Relaxed structures from a DFT study of Ta on La's site in La2O3 (Ia-3)

They can include metastable forms and reference structures, such as a clean host or a free molecule. Learned potentials proposed many of the starting structures, and made any amorphous part.

A periodic cell (La31O48Ta, charge +1, net moment 1 μB), relaxed in DD-RSH-CAM with forces of up to 0.12 eV/Å left:
80
Lattice="0 0 -11.3787 0 11.3787 0 11.3787 0 0" pbc="T T T"
La 5.715 0.012 -11.366
La 0.052 0.083 -11.377
La 2.789 3.189 -11.368
La 2.885 8.946 -11.327
O 7.248 4.236 -10.21
O 1.584 7.23 -10.176
O 9.897 9.948 -10.208
O 3.831 1.291 -9.932
O 10.21 1.603 -9.914
O 1.136 4.15 -9.925
O 6.792 7.328 -9.92
O 7.137 1.193 -9.792
O 4.207 4.471 -9.782
O 9.904 6.887 -9.771
O 4.462 10.052 -9.765
O 1.774 10.467 -9.558
La 5.674 2.822 -8.838
La 0.018 8.537 -8.84
Ta 3.215 0.017 -8.544
La 2.5 5.71 -8.519
La 8.185 5.689 -8.537
La 8.877 11.372 -8.536
La 0.017 2.846 -8.232
La 5.669 8.553 -8.228
O 1.763 0.952 -7.572
O 4.427 1.315 -7.326
O 9.906 4.49 -7.302
O 4.208 6.925 -7.263
O 7.106 10.171 -7.26
O 6.808 4.035 -7.161
O 10.199 9.789 -7.173
O 3.769 10.095 -7.209
O 1.127 7.245 -7.148
O 9.884 1.439 -6.886
O 1.583 4.166 -6.888
O 7.25 7.133 -6.873
La 2.889 2.456 -5.75
La 8.537 3.144 -5.698
La 0.001 5.676 -5.689
La 5.677 5.683 -5.693
La 8.535 8.845 -5.697
La 0.015 11.297 -5.706
La 2.856 8.23 -5.627
La 5.63 11.287 -5.632
O 4.093 4.186 -4.573
O 7.241 1.419 -4.536
O 9.817 7.142 -4.516
O 1.506 9.883 -4.51
O 1.198 1.56 -4.348
O 4.23 1.226 -4.158
O 10.206 4.086 -4.241
O 4.536 7.17 -4.209
O 6.961 9.775 -4.199
O 7.159 4.507 -4.138
O 1.48 6.862 -4.116
O 9.951 10.233 -4.138
La 5.691 2.847 -3.2
La 11.377 8.527 -3.161
La 2.571 11.321 -2.913
La 8.21 11.377 -2.852
La 3.189 5.681 -2.845
La 8.854 5.687 -2.845
La 5.621 8.586 -2.559
La 0.019 2.842 -2.541
O 9.966 1.159 -1.56
O 1.461 4.515 -1.556
O 7.146 6.858 -1.571
O 6.852 1.592 -1.454
O 10.188 7.281 -1.452
O 4.229 10.264 -1.469
O 4.499 4.094 -1.449
O 1.194 9.804 -1.381
O 1.614 1.482 -1.211
O 9.818 4.231 -1.172
O 4.085 7.202 -1.133
O 7.24 9.954 -1.114
La 8.536 2.531 -0.007
La 5.676 5.695 -0.02
La 11.374 5.723 -0.01
La 8.526 8.218 -0.003

A periodic cell (La31O48Ta, charge +1, net moment 1 μB), relaxed in HSE06:
80
Lattice="0 0 -11.3787 0 11.3787 0 11.3787 0 0" pbc="T T T"
La 5.702 0.021 -11.356
La 0.05 0.079 -11.367
La 8.535 2.538 -11.373
La 2.793 3.184 -11.358
La 8.521 8.226 -11.375
La 2.888 8.941 -11.316
O 7.245 4.238 -10.204
O 1.583 7.23 -10.176
O 9.885 9.951 -10.204
O 3.817 1.297 -9.932
O 10.212 1.604 -9.904
O 1.132 4.147 -9.916
O 6.789 7.335 -9.909
O 7.132 1.19 -9.781
O 4.204 4.48 -9.769
O 9.904 6.892 -9.758
O 4.458 10.05 -9.753
O 1.757 10.469 -9.55
La 5.668 2.822 -8.83
La 0.023 8.547 -8.832
Ta 3.205 0.018 -8.534
La 8.864 0.002 -8.526
La 2.501 5.715 -8.512
La 8.188 5.689 -8.53
La 0.017 2.845 -8.224
La 5.662 8.555 -8.22
O 1.745 0.956 -7.559
O 4.426 1.326 -7.315
O 9.906 4.496 -7.296
O 4.207 6.921 -7.258
O 7.103 10.179 -7.256
O 6.803 4.036 -7.155
O 10.197 9.79 -7.168
O 3.757 10.094 -7.186
O 1.123 7.254 -7.137
O 9.875 1.442 -6.871
O 1.585 4.171 -6.877
O 7.25 7.138 -6.866
La 2.885 2.464 -5.742
La 8.533 3.142 -5.693
La 0.002 5.677 -5.678
La 5.675 5.684 -5.686
La 8.532 8.846 -5.686
La 0.02 11.305 -5.705
La 2.854 8.241 -5.624
La 5.623 11.289 -5.626
O 4.086 4.189 -4.567
O 7.24 1.422 -4.53
O 9.812 7.145 -4.513
O 1.505 9.887 -4.505
O 1.189 1.569 -4.337
O 10.204 4.084 -4.232
O 4.535 7.176 -4.202
O 6.948 9.779 -4.192
O 4.225 1.222 -4.148
O 7.154 4.508 -4.125
O 1.476 6.864 -4.1
O 9.946 10.243 -4.129
La 5.682 2.847 -3.185
La 11.371 8.534 -3.148
La 2.571 11.325 -2.901
La 8.21 0 -2.84
La 3.179 5.681 -2.838
La 8.845 5.692 -2.839
La 5.621 8.588 -2.552
La 0.021 2.842 -2.536
O 9.959 1.159 -1.554
O 7.139 6.858 -1.567
O 1.459 4.52 -1.549
O 4.224 10.269 -1.462
O 6.846 1.598 -1.443
O 4.502 4.095 -1.438
O 10.187 7.285 -1.444
O 1.189 9.797 -1.372
O 1.615 1.481 -1.198
O 9.809 4.232 -1.163
O 4.074 7.201 -1.125
O 7.238 9.961 -1.1
La 5.671 5.702 -0.006
La 11.368 5.723 0
